Calculated properties

r²SCAN run on CrNiC (Pc, no. 7) (remark: the magnetic order is undecided) finished: magnetic moment = 0.00 μB/atom
r2SCAN+U run on YCrNbO6 (P4/nmm, no. 129) finished: volume = 12.1 Å³/atom
HSE06 run on BaAu2S2 (I4_1/amd, no. 141) finished: calculated least direct gap = 2.56 eV [measured: band gap 2.49 eV]
r2SCAN+rVV10 run on Re3HSe4 (C2/m, no. 12), (110) surface finished: ionization potential = 5.50 eV